* orthorhombic TaON [Pca2₁]: r2SCAN+rVV10 energy of formation -2.19 eV/atom
* tetragonal K₂LaNbO₆ [P-42₁m]: r2SCAN energy of formation -2.55 eV/atom
* rhombohedral KTaB₂O₆ [R-3m]: r2SCAN energy of formation -2.77 eV/atom
* monoclinic GaLiH₄ [Cc], no spin: r2SCAN energy of formation -0.14 eV/atom
* elpasolite BiKCs₂F₆: r2SCAN+rVV10 energy of formation -2.89 eV/atom
* triclinic Mo₂Fe₂O₁₀H₃ [P-1]: r2SCAN+U energy of formation -1.62 eV/atom
* tetragonal Cs₃As [I4/mcm]: r2SCAN+rVV10 energy of formation -0.30 eV/atom
* hexagonal PbBr₂ [P-62m]: r2SCAN energy of formation -1.02 eV/atom; vs experiment: PbBr2 (Pnma): formation enthalpy = -278.7 kJ/mol (standard enthalpy quoted from a thermochemical table)
* monoclinic CoNaCsO₃ [P2₁]: r2SCAN+rVV10 energy of formation -1.49 eV/atom
* hexagonal ReCuO₄ [P6₃]: r2SCAN energy of formation -1.40 eV/atom
* monoclinic Cu₈Rb₃Se₆ [C2/m]: PBE energy of formation -0.45 eV/atom
* K4CuNiS4 [I222]: r2SCAN energy of formation -0.99 eV/atom
* monoclinic N₂H₄S₆Cl₈ [C2]: r2SCAN+D4 energy of formation -0.19 eV/atom
* triclinic MnVP₂O₈F₂ [P-1]: r2SCAN+U energy of formation -2.44 eV/atom
* cubic Tm₃GeO [Pm-3m]: PBE energy of formation -1.35 eV/atom
* orthorhombic MnCoK₂S₄ [Fddd]: r2SCAN energy of formation -1.01 eV/atom